SrCaTi2O6 [No. 123] by DFT (PBE) -> energy of formation -3.09 eV/atom
InAlO3 [No. 161] by DFT (PBEsol) -> energy of formation -2.36 eV/atom
Fe5Rh4Cu [No. 83] by SCAN (remark: doubtful: it includes the strain energy of another functional's geometry) -> energy of formation -0.15 eV/atom
Pb2ZrTiO6 [No. 38] by revTPSS (remark: doubtful: it includes the strain energy of another functional's geometry) -> energy of formation -2.42 eV/atom
In2NAs [No. 160] by PET-MAD-S 1.6 (machine-learned potential) -> energy of formation -0.01 eV/atom
B2NAs [No. 187] by PBE+rVV10L -> energy of formation 0.71 eV/atom
NbCu [No. 166] by r2SCAN+rVV10 (remark: doubtful: it includes the strain energy of another functional's geometry) -> energy of formation 0.30 eV/atom
KSbO2 [No. 166] by DFT (PBE) -> energy of formation -1.17 eV/atom
CaMg2Bi2 [No. 164] by PBE+D3(BJ) -> energy of formation -0.56 eV/atom
PbSnO2 [No. 99] by r2SCAN+D3(BJ) -> energy of formation -1.44 eV/atom
NiAs-type CrSb, started as P63/mmc by PW91 (remark: doubtful: it includes the strain energy of another functional's geometry) -> energy of formation 0.09 eV/atom; vs experiment: formation enthalpy = -6 kJ/mol, or -0.031 eV per atom (give or take 0.028, at 298 K, by direct synthesis calorimetry)
KNaNiF4 [No. 42] by DFT (r2SCAN) -> energy of formation -2.68 eV/atom